Task: estimate the rVV10 result for HfSeTe in P3m1, trigonal (at p = 1.5 GPa).
Answer: mean atomic volume 27.2 Å³ per atom

Q: What does HSE06 hybrid DFT give for ordered In0.5Al1.5NAs in P3m1, trigonal (at p = 10 GPa)?
A: The mean atomic volume is 16.1 Å³ per atom.

Q: What does TM give for TaW2Mo in Immm?
A: The mean atomic volume is 16.2 Å³ per atom.

Q: What does BEEF-vdW give for BaHfV2O8 in P-3m1, trigonal ((10-10) in-plane biaxial strain of +2%)?
A: The mean atomic volume is 17.6 Å³ per atom.

Task: estimate the rev-vdW-DF2 result for ZrWSe2Te2 in P2/m.
Answer: mean atomic volume 25.3 Å³ per atom

Task: estimate the HSEsol result for ZrPdZnIn in Imm2.
Answer: mean atomic volume 17.3 Å³ per atom

Task: estimate the PET-OMAD-S (machine-learned potential) result for monoclinic HfO2.
Answer: mean atomic volume 11.3 Å³ per atom
In experiments on HfO2 (P21/c), the volume is 11.53 Å³/atom (diffraction).

Q: What does HSE06+D3 give for HfRuI2Br4 in C2/m, monoclinic?
A: The mean atomic volume is 33.2 Å³ per atom.